Calculated properties

When AlLiS2 (#26) is calculated with r²SCANh, the atomic volume is 19.7 Å^3/atom. When ordered Na1.5Li1.5Hg (#224) is calculated with r²SCAN, the atomic volume is 22.1 Å^3/atom. We ran GGA-PBE on SrGaSi (P-6m2) and found that its atomic volume is 24.2 Å^3/atom. We ran HSE on CuAl3TaN5 (R3m) and found that its atomic volume is 11.2 Å^3/atom. When NaFeS2 (I-42d) is calculated with HSE, the atomic volume is 23.4 Å^3/atom. As measured, NaFeS2 (I222) has a volume of 22.84 Å³/atom (diffraction). We ran r²SCAN on YbPb2F6 (#189) and found that its atomic volume is 14.4 Å^3/atom. When FeNi3Zn2O8 (#12) is calculated with r²SCAN, the atomic volume is 10.0 Å^3/atom. We ran r²SCAN on BeNi4Si (#123) and found that its atomic volume is 9.8 Å^3/atom. We ran r²SCAN on BiPt2 (#227) and found that its atomic volume is 19.2 Å^3/atom. We ran r²SCAN+U on NbCr2O6 (#136) and found that its atomic volume is 10.4 Å^3/atom. We ran r²SCAN on AlPO4 (#5) and found that its atomic volume is 17.2 Å^3/atom. As measured, AlPO4 (P3221) has a volume of 12.88 Å³/atom (298 K, diffraction). We ran r²SCAN on Zn2RhTi (#225) and found that its atomic volume is 13.9 Å^3/atom. When Eu2PO3N (#2) is calculated with r²SCAN+rVV10, the atomic volume is 13.7 Å^3/atom. We ran r²SCAN on BeZr5Ge3 (#193) and found that its atomic volume is 18.3 Å^3/atom. When ReFeO4 (#2) is calculated with r²SCAN, the atomic volume is 11.2 Å^3/atom. We ran r²SCAN+rVV10 on Cd2SrI6 (#162) and found that its atomic volume is 39.4 Å^3/atom.